Computed values

Within r2SCAN meta-GGA, CaFeO2 (P4/mmm) is found to have a formation energy per atom of -2.27 eV atom⁻¹.
Within r²SCAN+rVV10, Si₂H₆Te (No. 34) is found to have a formation energy per atom of -0.01 eV atom⁻¹.
Tl₂Cu₂O₃ (No. 12) was studied in r²SCAN+rVV10, where its formation energy per atom equals -0.69 eV atom⁻¹.
Within r2SCAN meta-GGA, Ba₃HfTi₂O₉ (No. 194) is found to have a formation energy per atom of -3.48 eV atom⁻¹.
Within HSE06 hybrid DFT, CsCuF₄ (No. 123) is found to have a formation energy per atom of -2.02 eV atom⁻¹.
chalcopyrite-type LiPN₂ was studied in r2SCAN meta-GGA, where its formation energy per atom equals -0.94 eV atom⁻¹.
FeMoO4Br (Imm2) was studied in r²SCAN+U, where its formation energy per atom equals -1.61 eV atom⁻¹.
Mo₃SeS₃ (No. 148) was studied in r²SCAN+rVV10, where its formation energy per atom equals -0.75 eV atom⁻¹.
Within r2SCAN meta-GGA, LaAu₂Ga₂ (No. 129) (no spin) is found to have a formation energy per atom of -0.76 eV atom⁻¹.
Within r2SCAN meta-GGA, Li₄Ca₃F₁₀ (No. 71) is found to have a formation energy per atom of -3.70 eV atom⁻¹.
BaEuSc₂O₅ (No. 123) was studied in DFT (PBE), where its formation energy per atom equals -3.17 eV atom⁻¹.
Cs₂Rh₃Hg₂Pb₅ (No. 191) was studied in r2SCAN meta-GGA, where its formation energy per atom equals -0.22 eV atom⁻¹.
Within r2SCAN meta-GGA, Ra2IrO5 (P4/mmm) is found to have a formation energy per atom of -1.92 eV atom⁻¹.
KPdAs₃ (No. 63) was studied in HSEsol, where its formation energy per atom equals -0.28 eV atom⁻¹.
Within r²SCAN+rVV10, Cr₄As₂O₉ (No. 150) is found to have a formation energy per atom of -2.08 eV atom⁻¹.
Within r²SCAN+U, Cr₄B₆O₁₅ (No. 4) is found to have a formation energy per atom of -2.53 eV atom⁻¹.
Within r²SCAN+rVV10, Na₂BeGe₃ (No. 25) is found to have a formation energy per atom of -0.08 eV atom⁻¹.
Within r2SCAN meta-GGA, Hf₂TcIr (No. 225) is found to have a formation energy per atom of -0.95 eV atom⁻¹.
YAu₂ (No. 74) was studied in r2SCAN meta-GGA, where its formation energy per atom equals -0.83 eV atom⁻¹. Measurements on YAu2 (I4/mmm) find a formation enthalpy of -253.8 kJ/mol, or -0.8768 eV/atom (high-temperature direct synthesis calorimetry).
Fe₅Zn₂P (No. 140) was studied in r2SCAN meta-GGA, where its formation energy per atom equals 0.04 eV atom⁻¹.
Within r²SCAN+rVV10, Ti2AsSe2 (R-3m) is found to have a formation energy per atom of -1.19 eV atom⁻¹.
Within HSE06 hybrid DFT, Li₂CdSnS₄ (No. 31) is found to have a formation energy per atom of -0.97 eV atom⁻¹.
Within r2SCAN meta-GGA, Ba₃Pt₂AuAs₃ (No. 189) is found to have a formation energy per atom of -1.12 eV atom⁻¹.
Within HSEsol, RbPbBiF₆ (No. 107) is found to have a formation energy per atom of -2.52 eV atom⁻¹.
LuCuIn (No. 189) was studied in r2SCAN meta-GGA, where its formation energy per atom equals -0.46 eV atom⁻¹.
Pb₃P₂S₈ (No. 198) was studied in r²SCAN+rVV10, where its formation energy per atom equals -0.54 eV atom⁻¹.
Mn₇Cu₂Bi₈ (No. 164) was studied in r²SCAN+rVV10, where its formation energy per atom equals 0.01 eV atom⁻¹.
CoMn2O4 (Fddd) was studied in r²SCAN+U, where its formation energy per atom equals -1.84 eV atom⁻¹.
Within r²SCAN+rVV10, full-Heusler TiMnRh₂ is found to have a formation energy per atom of -0.75 eV atom⁻¹.
CrAsO₄ (No. 109) was studied in r²SCAN+U+rVV10, where its formation energy per atom equals -1.82 eV atom⁻¹. When CrAsO4 (phase not stated) is measured, the formation enthalpy is -1062.1 kJ/mol (298.15 K).
YCd2 (P-3m1) was studied in r2SCAN meta-GGA, where its formation energy per atom equals -0.33 eV atom⁻¹.
Within DFT (PBE), SrPtBiH (No. 156) is found to have a formation energy per atom of -0.57 eV atom⁻¹.